## NiZnGa (P4/nmm)
r2SCAN+rVV10 results
density: 8.49 g/cm³
energy above competing phases: 132 meV/atom
cohesive energy: 3.41 eV/atom
states at Fermi level: 0.32 per eV per atom

## AsTe16Se7O56 (Cm)
HSE06+D3 results
volume: 14.9 Å³ per atom

## delafossite CuGaO2 (R-3m)
hybrid DFT (HSE06) results
energy of formation: -1.43 eV per atom

## Cu2O (red copper oxide) (Pn-3m)
r2SCAN+U results
volume: 12.9 Å³ per atom
measured: volume = 12.97 Å³/atom (diffraction)

## Sc5Pd3 (P4/mmm)
DFT (r2SCAN) results
energy of formation: -0.67 eV per atom

## MoGe2 (Pnma), dilute Ga solute
DFT (r2SCAN) results
heat of solution of Ga: -0.02 eV
heat of solution of Ga at saturation: 0.18 eV
change of volume by one atom of Ga: 0.0 Å³
excess of the heat at saturation over that from the element: 0.19 eV

## Ba2Ru7O18 (P-1)
DFT (r2SCAN) results
volume: 12.1 Å³ per atom

## Ca2InN (P63/mmc)
DFT (r2SCAN) results
energy of formation: -0.78 eV per atom

## CuAsSe (Pbcn), share: 35
HSE06 with 35% exact exchange results
band gap by HSE06 with 35% exact exchange: 0.97 eV

## ScTaO4 (scandium orthotantalate) (C2/m)
hybrid DFT (HSE06) results
calculated band gap: 5.24 eV

## V2Mn3Ga (010) (Cmmm)
the study of adsorption in BEEF-vdW (on RPBE's structures) results
spread of the adsorption energy of H over BEEF-vdW's ensemble: 0.07 eV
spread of the adsorption energy of N over BEEF-vdW's ensemble: 0.40 eV
spread of the adsorption energy of H less that of N over BEEF-vdW's ensemble: 0.36 eV

## BaGeSi3O9 (P-6c2), species: O2
DFT (r2SCAN) results
energy to give off O2: 5.75 eV per molecule
mass that the first step gives off as O2: 7.3 %

## Ba24Sr7ZnO32 (R3m)
r2SCAN0 results
net moment: 0.00 μB per atom

## Hf4PdAg (P4/mmm)
r2SCAN+rVV10 results
shear modulus: 53 GPa
Young's modulus: 140 GPa

## 3R-copper indium oxide
DD-r2SCANH with spin-orbit coupling results
excess of the least direct gap over the band gap by DD-r2SCANH: 0.93 eV

## LuBi7V24O72 (C2)
hybrid DFT (HSE06) results
calculated band gap: 3.89 eV

## Pt2InSn2 (P63/mmc)
DFT (r2SCAN) results
volume: 21.5 Å³ per atom

## LiSnBr3 (R3c)
r2SCAN+rVV10 results
energy of formation: -1.17 eV per atom

## BaTeS3 (210) (Pnma)
DFT (r2SCAN) results
surface energy: 0.25 J/m²

## In3AsS2 (Pmma)
DFT (r2SCAN) results
energy of formation: -0.55 eV per atom

## Cs8Sm7Ge8SbSe32 (P1)
HSEsol results
density: 5.13 g/cm³
energy above competing phases: 3 meV/atom

## RbYMnWO6 (P21)
r2SCAN+U+rVV10 results
largest atomic moment: 4.02 μB
magnetisation: 0.00 T
lead of parallel spins over the best other order: -5 meV per magnetic atom

## Ba3Ga3NbSi2O14 (barium niobium gallium silicate) (P321)
DFT (r2SCAN) results
density: 5.02 g/cm³
energy above competing phases: -14 meV/atom
cohesive energy: 5.90 eV/atom

## In2GeSe4 (C2/m), Br(Se)
a hydrogen-like model (on r2SCAN+rVV10's band mass) results
remark: a hydrogen-like estimate
defect's donor level by HSE06, below the conduction-band bottom: 0.00 eV
defect's deepest level by HSE06, from the nearer band edge: 0.00 eV

## GaTi4N3 (P63/mmc)
DFT-PBEsol results
net moment: 0.00 μB per atom

## high cristobalite (silicon(IV) oxide)
hybrid DFT (HSE06) results
calculated least direct gap: 7.17 eV
density: 1.97 g/cm³
energy above competing phases: 12 meV/atom
measured: density = 2.2 g/cm³ (β-cristobalite (high), high-temperature phase); SiO2 (P42/mnm): optical gap = 8.75 eV (single crystal, 290 K, optical absorption threshold)

## K2HfF6 (potassium hafnium fluoride) (Fm-3m)
DFT (r2SCAN) results
energy of formation: -3.65 eV per atom

## yuanjiangite (AuSn), (11-22)-oriented surface
RPBE results
work function: 4.20 eV

## MgGa2SnN4 (I-42m)
DFT (r2SCAN) results
bulk modulus: 163 GPa

## Th2Se3 (dithorium triselenide) (Pnma)
DFT (r2SCAN) results
energy of formation: -1.96 eV per atom
measured: formation enthalpy = -936 kJ/mol (298 K, static bomb calorimetry)

## HoTlIn (Cmmm)
DFT (r2SCAN) results
bulk modulus: 60 GPa

## Y2Ru3Ge5 (Ibam)
DFT (r2SCAN) results
density: 8.00 g/cm³
energy above competing phases: -37 meV/atom
cohesive energy: 5.33 eV/atom
states at Fermi level: 0.15 per eV per atom